DFT results

Compound, Space group, Case, Functional, Remark, Result, experimental value
SnSi4Ge5, Cm, -, DFT (PBE), -, a 13.38 angstrom; lattice constant b 4.037 angstrom; lattice parameter c 9.894 angstrom; density ρ 4.238 g/cm³; average distance from each atom to its closest neighbor 2.441 angstrom; β angle of the conventional unit cell 119.4 degrees, -
rhombohedral FeVO3, #161, "+3% (0001) biaxial strain, out-of-plane dimension fixed", r2SCAN meta-GGA, -, net magnetic moment μ 1.21 μB per atom, "unstrained FeVO3 (phase not stated): saturation moment per atom 0.03 μB (4.2 K, at 11 kG, weak net moment, vibrating coil magnetometer)"
trigonal iron palladium, #156, -, DFT (PBEsol), -, volume 13.3 Å³ per atom, -
bismuth selenide, -, atomically thin sheet, HSE06@PBE, -, IP 6.25 eV, -
rhombohedral Hg2AsBr, #160, -, RPBE, -, calculated VBM–CBM gap 0.00 eV, -
rhombohedral zirconium germanate, #166, shear strain of +2.4% between the [1-100] and [0001] directions, DFT (PBEsol), doubtful, directionally averaged hole effective mass (harmonic mean) 2.465 m_0, -
orthorhombic TiNbAl6, #65, -1.5% axial strain along [100] at fixed cross-section, DFT (PBE), without LO-TO splitting, highest phonon wavenumber at q = 0 (without LO–TO splitting) 397 cm^-1, -
orthorhombic silicon diselenide, #72, -0.75% biaxial strain parallel to (100), PBE+D3(BJ), -, static dielectric constant κ 7.1, -
tetragonal SnCSi6, #111, -, DFT (PBE), -, volume 19.0 Å³ per atom, -
monoclinic Cu2Nb4O11, #12, -, DFT (PBEsol), -, E_form -2.23 eV/atom, -
orthorhombic ordered Ta0.5Nb0.5P, #44, +2.25% axial strain along [010] at fixed cross-section, DFT (PBE), -, strain energy 8.000 meV atom⁻¹; uniaxial tensile stress (negative in compression) 7.117 GPa, -
monoclinic gallium(III) sulfide, -, -, HSE06@PBE, -, calculated VBM–CBM gap 2.71 eV, band gap 3.2 eV
SrMg2N2, P4mm, -, DFT (PBEsol), -, polycrystalline shear modulus in the Voigt-Reuss-Hill approximation 30.40 GPa; E_VRH 80.64 GPa; elastic tensor component C11 181.5 GPa; elastic tensor component C12 14.18 GPa; elastic tensor component C13 39.55 GPa, -
trigonal lanthanum scandate, #156, -, revTPSS, doubtful: it includes the strain energy of another functional's geometry, E_form -3.35 eV/atom, -
tetragonal lithium thiophosphate, #121, under uniaxial strain of -1% in the [110] direction, DFT (PBEsol), -, strain energy 0.167 meV atom⁻¹; uniaxial tensile stress (negative in compression) -0.282 GPa, -
triclinic AgSnF6, #2, -, WC, doubtful: it relaxed to a cell whose proportions differ from the given one's by over 8%, "near-Fermi-level density of states (DOS, window half-width ≈ 0.2 eV) 0.779 states/eV per atom", -
Sn3SSeTe, C2, C2 order with 57% unlike pairs, DFT (PBE), -, configurational energy (Imm2 ordering taken as zero) -6.179 meV atom⁻¹, -
tetragonal Rb3TaSe4, #121, -, DFT (PBE), doubtful, directionally averaged hole effective mass (harmonic mean) 2.995 m_0, -
Cs3VF8, P63mc, -, PBE+U, -, E_form -2.96 eV/atom, -
orthorhombic AlB3N4, #44, under 3 GPa, GFN1-xTB (tight binding), -, calculated minimum direct band gap 1.297 eV, -
pyrargyrite silver thioantimonite, -, under 2 GPa, HSE06 hybrid DFT, -, calculated minimum direct band gap 2.038 eV, -
Ba2ZrSnO6, Fm-3m, +2.4% shear strain between [001] and [110], r2SCAN meta-GGA, -, min. optical phonon freq. at Γ (imag. as negative) 73.86 cm^-1; average ε_∞ 4.277; n_∞ (orientational average) 2.068, -
D022 VPd3, I4/mmm, +2.4% biaxial strain in the (001) plane, DFT (PBEsol), -, a 3.906 angstrom; lattice parameter c 7.496 angstrom; density ρ 10.75 g/cm³; average distance from each atom to its closest neighbor 2.706 angstrom; shortest V–neighbor distance in the first coordination shell 2.706 angstrom; distance from vanadium to the furthest atom in its first coordination sphere 2.762 angstrom, "unstrained VPd3 (D022, I4/mmm): a = 3.847, c = 7.753 Å"
trigonal TiYO3, #156, -, SevenNet-0 (machine-learned potential), doubtful: it relaxed to a cell whose proportions differ from the given one's by over 8%; without LO-TO splitting, highest phonon wavenumber at q = 0 (without LO–TO splitting) 640 cm^-1, "TiYO3 (Pnma): highest zone-centre phonon 650 cm⁻¹ (single crystal, 80 K, polarized Raman scattering)"
orthorhombic CoCu2Al3, #42, under 5 GPa, DFT (PBEsol), -, "near-Fermi-level density of states (DOS, window half-width ≈ 0.2 eV) 0.475 states/eV per atom", -
LiNbCl6, R-3, -2.4% uniaxial strain along [0001], DFT-LDA, -, effective mass of electrons 1.34 m_0, -
rhombohedral nickel monoaluminide, #166, CuPt-type starting geometry, AM05, -, Debye temperature Θ_D from the average sound velocity 503.4 K, -
rhombohedral Zn2Ge2N3Cl3, #146, -, DFT (PBEsol), -, effective mass of electrons 0.22 m_0, -
HMnO2, P21/c, +1.5% uniaxial strain along [100], DFT-LDA, -, net magnetic moment μ 0.50 μB per atom, -
Mg3CdF8, Cmmm, +3% uniaxial strain along [100], PET-OMAD-S (machine-learned potential), -, strain energy 4.933 meV atom⁻¹; uniaxial tensile stress (negative in compression) 4.304 GPa, -
Zr3Ta3Pb4, Amm2, -, DFT (PBE), -, "near-Fermi-level density of states (DOS, window half-width ≈ 0.2 eV) 0.545 states/eV per atom", -
FeCoPdNi, Pmmm, -3% uniaxial strain along [010], r2SCAN meta-GGA, -, net magnetic moment μ 1.45 μB per atom, "unstrained Fe0.25Co0.25Ni0.25Pd0.25 (alloy, Fm-3m): saturation moment per atom 1.478 μB (magnetization isotherm at 50 K)"